First-principles data

cubic SrSnO3 in Pm-3m, at 8 GPa by r2SCAN meta-GGA → lattice constant a 4.009 Å, mass per unit volume 6.556 g cm⁻³, average distance from each atom to its closest neighbor 2.170 Å, shortest Sn nearest-neighbour distance 2.004 Å, maximum distance from Sn to its first-shell neighbors 2.004 Å, volume change -4.239 % [expt.: SrSnO3 (orthorhombic, Pnma) at ambient pressure: density 6.56 g/cm³ (powder, X-ray density)]
O6RuSr2Ti in P4/mbm, biaxial ε∥ = -1%, (001) plane by DFT (PBE) → lattice constant a 5.495 Å, c 8.037 Å, mass per unit volume 5.750 g cm⁻³, average distance from each atom to its closest neighbor 2.093 Å, shortest Ru nearest-neighbour distance 1.977 Å, maximum distance from Ru to its first-shell neighbors 2.038 Å
GeO8SiSn2 in Cmm2, uniaxial strain ∥ [001]: -3% by DFT (PBEsol) → lattice constant a 6.472 Å, unit-cell edge length b 6.497 Å, c 5.847 Å, mass per unit volume 6.297 g cm⁻³, average distance from each atom to its closest neighbor 1.861 Å, shortest O nearest-neighbour distance 1.778 Å
Ag3Al5Cu4 in Cmm2, under 10 GPa pressure by DFT (PBEsol) → lattice constant a 4.708 Å, unit-cell edge length b 8.242 Å, c 8.523 Å, mass per unit volume 7.157 g cm⁻³, average distance from each atom to its closest neighbor 2.465 Å, shortest Al nearest-neighbour distance 2.423 Å
Au3Cd2 in C2/m, uniaxial strain ∥ [010]: -0.5% by DFT (PBEsol) → lattice constant a 9.172 Å, unit-cell edge length b 4.127 Å, c 6.514 Å, mass per unit volume 15.11 g cm⁻³, average distance from each atom to its closest neighbor 2.881 Å, shortest Cd nearest-neighbour distance 2.881 Å
GeSi2Sn in Cm, uniaxial strain ∥ [100]: +0.5% by DFT (PBEsol) → lattice constant a 17.80 Å, unit-cell edge length b 3.993 Å, c 8.239 Å, mass per unit volume 4.330 g cm⁻³, average distance from each atom to its closest neighbor 2.434 Å, shortest Si nearest-neighbour distance 2.335 Å
GaN4Pb2Ta in P4mm, under 3 GPa pressure by DFT (PBEsol) → lattice constant a 3.871 Å, c 7.639 Å, mass per unit volume 10.46 g cm⁻³, average distance from each atom to its closest neighbor 2.043 Å, shortest Pb nearest-neighbour distance 2.234 Å, maximum distance from Pb to its first-shell neighbors 2.384 Å
O3SrTi in P4mm, under 1.5 GPa pressure by DFT (PBEsol) → lattice constant a 3.885 Å, c 3.888 Å, mass per unit volume 5.192 g cm⁻³, average distance from each atom to its closest neighbor 2.088 Å, shortest Ti nearest-neighbour distance 1.914 Å, maximum distance from Ti to its first-shell neighbors 1.974 Å [expt.: O3SrTi (isometric, Pm-3m) at ambient pressure: density 5.13 g/cm³ (single crystal)]
BiLa2Sb3 in Aem2 by DFT (PBEsol) → lattice constant a 17.98 Å, unit-cell edge length b 6.383 Å, c 6.270 Å, mass per unit volume 7.866 g cm⁻³, average distance from each atom to its closest neighbor 3.098 Å, shortest La nearest-neighbour distance 3.218 Å
pre-perovskite O3PbTi in I4/m, biaxial ε∥ = +1%, (001) plane by DFT (PBEsol) → lattice constant a 12.51 Å, c 3.754 Å, mass per unit volume 6.851 g cm⁻³, average distance from each atom to its closest neighbor 1.917 Å, shortest Ti nearest-neighbour distance 1.772 Å, maximum distance from Ti to its first-shell neighbors 1.943 Å [expt.: unstrained O3PbTi (P4mm): density 7.9 g/cm³ (single crystal); unstrained O3PbTi (I4/m): a = 12.385, c = 3.82 Å (293 K, diffraction)]
AgAuCrO4 in Pnma by PBE+U → lattice constant a 12.09 Å, unit-cell edge length b 6.754 Å, c 5.827 Å
Ag2CuIn in P3m1, under 2 GPa pressure by r2SCAN meta-GGA → lattice constant a 2.961 Å, c 27.49 Å, mass per unit volume 9.408 g cm⁻³, average distance from each atom to its closest neighbor 2.768 Å, shortest In nearest-neighbour distance 2.738 Å, maximum distance from In to its first-shell neighbors 3.062 Å
O10Ta3V in Pm, under 3 GPa pressure by DFT-LDA → lattice constant a 6.472 Å, unit-cell edge length b 3.692 Å, c 7.508 Å, mass per unit volume 7.104 g cm⁻³, average distance from each atom to its closest neighbor 1.859 Å, shortest Ta nearest-neighbour distance 1.845 Å
Ag3Al8Cu in C222, biaxial ε∥ = -0.8%, (001) plane by r2SCAN meta-GGA → lattice constant a 5.092 Å, unit-cell edge length b 8.600 Å, c 9.027 Å, mass per unit volume 5.066 g cm⁻³, average distance from each atom to its closest neighbor 2.607 Å, shortest Ag nearest-neighbour distance 2.546 Å
PbCdSe2 in Cm by rev-vdW-DF2 → lattice constant a 12.06 Å, unit-cell edge length b 4.095 Å, c 4.320 Å, mass per unit volume 7.431 g cm⁻³, average distance from each atom to its closest neighbor 2.795 Å, angle between the a and c axes of the conventional cell 90.30 degrees
α-Ti in P63/mmc by DFT (PBE) → lattice constant a 2.939 Å, c 4.651 Å, mass per unit volume 4.570 g cm⁻³, average distance from each atom to its closest neighbor 2.879 Å, shortest Ti nearest-neighbour distance 2.879 Å, maximum distance from Ti to its first-shell neighbors 2.939 Å [expt.: a = 2.95, c = 4.683 Å (α, hcp), density 4.51 g/cm³ (hex)]
CrO9Sr2V2 in Cc by PBE+U → lattice constant a 7.624 Å, unit-cell edge length b 16.48 Å, c 7.065 Å, angle between the a and c axes of the conventional cell 120.2 degrees
Hf2Ni2Sn in P4/mbm, uniaxial strain ∥ [001]: +0.5% by DFT (PBE) → lattice constant a 7.069 Å, c 3.405 Å, mass per unit volume 11.57 g cm⁻³, average distance from each atom to its closest neighbor 2.640 Å, shortest Ni nearest-neighbour distance 2.516 Å, maximum distance from Ni to its first-shell neighbors 2.791 Å
C3Hf2NZr2 in R3m, uniaxial strain ∥ [0001]: +1.5% by DFT (PBE) → lattice constant a 3.284 Å, c 32.70 Å, mass per unit volume 9.617 g cm⁻³, average distance from each atom to its closest neighbor 2.303 Å, shortest Zr nearest-neighbour distance 2.290 Å, maximum distance from Zr to its first-shell neighbors 2.379 Å
AsCdIZn in R3m, biaxial ε∥ = -1%, (0001) plane by DFT (PBEsol) → lattice constant a 4.385 Å, c 21.54 Å, mass per unit volume 5.271 g cm⁻³, average distance from each atom to its closest neighbor 2.515 Å, shortest I nearest-neighbour distance 2.849 Å, maximum distance from I to its first-shell neighbors 2.849 Å
D023 Al3Zr, under 15 GPa pressure by r2SCAN meta-GGA → lattice constant a 3.860 Å, c 16.55 Å, mass per unit volume 4.636 g cm⁻³, average distance from each atom to its closest neighbor 2.730 Å, shortest Zr nearest-neighbour distance 2.731 Å, maximum distance from Zr to its first-shell neighbors 2.902 Å [expt.: Al3Zr (D0_23, I4/mmm) at ambient pressure: a = 4.01, c = 17.3 Å; Al3Zr (tetragonal, I4/mmm) at ambient pressure: density 4.1 g/cm³]
CsGdO8W2 in C2/c by PBE+U → lattice constant a 11.14 Å, unit-cell edge length b 10.92 Å, c 7.562 Å, angle between the a and c axes of the conventional cell 130.2 degrees
CoFe2 in Fmmm, biaxial ε∥ = -2%, (001) plane by DFT (PBE) → lattice constant a 2.783 Å, unit-cell edge length b 3.960 Å, c 12.23 Å, mass per unit volume 8.410 g cm⁻³, average distance from each atom to its closest neighbor 2.420 Å, shortest Fe nearest-neighbour distance 2.420 Å
In2GaP3 in Imm2 by DFT (PBEsol) → lattice constant a 4.040 Å, unit-cell edge length b 12.14 Å, c 5.739 Å, mass per unit volume 4.628 g cm⁻³, average distance from each atom to its closest neighbor 2.419 Å, shortest In nearest-neighbour distance 2.526 Å
MgO2Zn in R-3m by DFT-LDA → lattice constant a 2.973 Å, c 14.45 Å, mass per unit volume 5.481 g cm⁻³, average distance from each atom to its closest neighbor 2.087 Å
CsK2 in P63/mmc, -1% biaxial strain in the (0001) plane by DFT-LDA → lattice constant a 8.383 Å, c 14.36 Å, mass per unit volume 1.604 g cm⁻³, average distance from each atom to its closest neighbor 4.431 Å, shortest Cs nearest-neighbour distance 4.924 Å, maximum distance from Cs to its first-shell neighbors 5.373 Å
Be4CrAl in P-3m1 by DFT (PBE) → lattice constant a 4.324 Å, c 7.036 Å
TlSe-type GaInSe2, biaxial ε∥ = -0.75%, (110) plane by r2SCAN meta-GGA → lattice constant a 8.114 Å, c 6.284 Å, mass per unit volume 5.499 g cm⁻³, average distance from each atom to its closest neighbor 2.608 Å, shortest Ga nearest-neighbour distance 2.429 Å, maximum distance from Ga to its first-shell neighbors 2.431 Å [expt.: unstrained GaInSe2 (I4/mcm): a = 8.051, c = 6.317 Å (X-ray diffraction)]
Co6NdV6 in P6/mmm by DFT (PBE) → lattice constant a 4.874 Å, c 8.224 Å
AlInN2 in Pmn21, biaxial ε∥ = +3%, (001) plane by DFT (PBE) → lattice constant a 3.422 Å, unit-cell edge length b 6.076 Å, c 5.219 Å, mass per unit volume 5.197 g cm⁻³, average distance from each atom to its closest neighbor 1.988 Å, shortest In nearest-neighbour distance 2.179 Å
LiMg6MnO8 in P4/mmm by DFT (PBEsol) → lattice constant a 4.196 Å, c 8.399 Å, mass per unit volume 3.769 g cm⁻³, average distance from each atom to its closest neighbor 2.024 Å, shortest Li nearest-neighbour distance 2.098 Å, maximum distance from Li to its first-shell neighbors 2.291 Å
cubic NbO3Rb by DFT (PBE) → lattice constant a 4.069 Å, mass per unit volume 5.579 g cm⁻³, average distance from each atom to its closest neighbor 2.203 Å